First-principles data

formula	space group	case	functional	remark	result	measured
BeZnSeTe	P3m1, trigonal	at 0.5 GPa	DD-RSH-CAM	-	computed lowest direct bandgap 2.639 eV	-
Cs₂PbCl₂Br₂	I4/mmm, tetragonal	-	r2SCAN	-	orientationally averaged effective hole mass (harmonic average) 0.413 m₀	-
tetrataenite (NiFe)	-	uniaxial strain ∥ [100]: +3%	LDA	-	average volume per atom 10.5 A^3/atom	unstrained NiFe (P4/mmm): volume = 11.49 Å³/atom (diffraction)
Sr₃CaBi₆	C2, monoclinic	-	PBEsol	-	mean Ca–neighbor distance (8 nearest neighbors) 3.430 Å; mean Sr–neighbor distance (8 nearest neighbors) 3.494 Å	-
In3GaP3As	Pm	-1.5% biaxial strain in the (001) plane	PET-OMAD-S+D3(BJ) (machine-learned potential)	-	E(ε) − E(0) 4.268 meV atom⁻¹; average of the two in-plane principal stresses (tension taken as positive) -1.931 GPa	-
PtPd	I4₁/amd, tetragonal	-	TPSS	-	mean density of states in a window of roughly ±0.2 eV centred on E_F 1.936 states/eV per atom; average electron speed at the Fermi level 2.832 10⁵ m/s; total energy with respect to the CuPt structure type 14.14 meV atom⁻¹	-
BeAg2SnTe4	I-42m	-	r2SCAN	-	mean density of states in a window of roughly ±0.4 eV centred on E_F 0.186 states/eV per atom; frequency of the highest optical mode at Γ in the computed cell 441.4 1/cm	-
W₅Ta₄	C2/m, monoclinic	-	HSE06	-	formation enthalpy -0.10 eV/atom	-
V₂MoMn	F-43m, cubic	-	PBEsol	-	mean density of states in a window of roughly ±0.2 eV centred on E_F 0.545 states/eV per atom; average electron speed at the Fermi level 4.931 10⁵ m/s; arithmetic mean of the Voigt and Reuss shear moduli 98.50 GPa; polycrystalline Young's modulus (Hill) 261.0 GPa; single-crystal elastic constant C11 446.4 GPa; single-crystal elastic constant C12 149.7 GPa	-
MgLa3O	Pm-3m	-	SG4	without LO-TO splitting	highest Γ-point phonon frequency 342 1/cm	-
WReSSe₃	Pmn2₁, orthorhombic	-	TASK	-	mean density of states in a window of roughly ±0.4 eV centred on E_F 0.357 states/eV per atom	-
Zn₂AsI	I-42d, tetragonal	-	r²SCAN+D3(BJ)	-	average volume per atom 26.7 A^3/atom	-